intermetallic NbCu2Ir in P4/mmm was studied in GGA-PBE, where its cell volume per atom equals 14.2 Å^3/atom.
body-centered cubic Ba (at p = 3 GPa) was studied in revPBE, where its average electron speed at the Fermi level equals 4.332 10⁵ m/s, its unscreened plasma energy averaged over polarisation directions equals 3.499 eV and its orientation-averaged ρλ product equals 18.93 10⁻¹⁶ Ω m².
Within GGA-PBEsol, intermetallic AuAg2Cd in P-3m1 is found to have a bulk resistivity at room temperature of 3.9 μΩ-cm.
Within r²SCAN, hcp Zn in P63/mmc (at 5 GPa) is found to have a cell volume per atom of 13.6 Å^3/atom. Experiment gives Zn (P63/mmc) at ambient pressure a volume of 15.21 Å³/atom (diffraction).
Within r²SCAN, beta-cristobalite SiO2 in I-42d (-4.5% equibiaxial strain in (110), other strain components zero) is found to have a calculated E_g of 6.89 eV. Experimentally, unstrained SiO2 (hexagonal, P3121) has a band gap of 8.9 eV (direct).
Within PET-OMAD-S (machine-learned potential), monoclinic HfO2 in P2_1/c is found to have a VRH shear modulus G of 98.64 GPa, a Young's modulus (Voigt–Reuss–Hill average) of 252.2 GPa, a Poisson's ratio (Voigt–Reuss–Hill average) of 0.278, an isotropic aggregate V_P of 5.588 km/s, a transverse acoustic velocity v_T in polycrystalline form of 3.097 km/s and a Debye temperature from elastic wave velocities of 457.3 K. As measured, it has a shear modulus of 109.2 GPa (powder, sonic resonance at room temperature), a Young's modulus of 240 GPa (monoclinic, 298 K) and a Debye temperature of 484 K (polycrystal, from elastic constants, from sonic-resonance elastic moduli). As measured, HfO2 (phase not stated) has a Poisson's ratio of 0.25 (bulk value).
Within r²SCAN, intermetallic TaWTiRu in F-43m (lattice parameters set to TaWMoRu values) is found to have a C44 of 63.43 GPa, an unscreened plasma energy averaged over polarisation directions of 5.260 eV, an orientation-averaged ρλ product of 11.83 10⁻¹⁶ Ω m², a Poisson's ratio (Voigt–Reuss–Hill average) of 0.355, an isotropic aggregate V_P of 4.974 km/s and a transverse acoustic velocity v_T in polycrystalline form of 2.357 km/s.
Cd4Te3Se in Cm was studied in PET-OMAD-S (machine-learned potential), where its cell volume per atom equals 32.7 Å^3/atom.